1. orthorhombic Cu2ZnSiS4, +0.75% biaxial strain in the (001) plane: GGA-PBEsol volume 17.7 Å³/atom; vs experiment: unstrained Cu2ZnSiS4 (Pmn21): volume 18.26 Å³/atom (296 K, diffraction)
2. Mn1 N1 Ni2 Sn1 (space group P4/mmm): r²SCAN volume 12.0 Å³/atom
3. P4 Sr3 Zn2 (space group C2/m): PET-MAD-S 1.6 (machine-learned potential) volume 22.8 Å³/atom
4. Ag1 C1 N1 S1 (space group Pnnm), -0.75% biaxial strain in the (001) plane: r²SCAN+D3(BJ)+SOC volume 19.3 Å³/atom; vs experiment: unstrained Ag1 C1 N1 S1 (Pnnm): volume 20.16 Å³/atom (diffraction)
5. Ca3 Cd2 P4 (space group C2/m): r²SCAN volume 22.3 Å³/atom
6. FeRh3Al2 (space group P4/mmm): PET-OMat-S (machine-learned potential) volume 13.5 Å³/atom
7. Cu8 Ni1 Pt1 (space group P4/m), +1.6% biaxial strain in the (001) plane: GGA-PBEsol volume 11.7 Å³/atom
8. Cs2GeF2Cl4 (space group I4/mmm), +2% biaxial strain in the (001) plane: SevenNet-l3i5 (machine-learned potential) volume 30.6 Å³/atom